formula	theory	lattice parameter a [angstrom]	cell parameter along the c axis [angstrom]	observed
zircon-type dysprosium orthovanadate	optB88-vdW	7.153	6.304	a = 7.143, c = 6.313 Å (diffraction)